Benchmark for LiSr2InB4O10 (P21/c)

### Volume
| source | value | notes |
|---|---|---|
| r²SCANh | 11.27 Å³/atom | calculated |
| r2SCAN meta-GGA | 11.34 Å³/atom | calculated |
| measured | 11.30 Å³/atom | diffraction |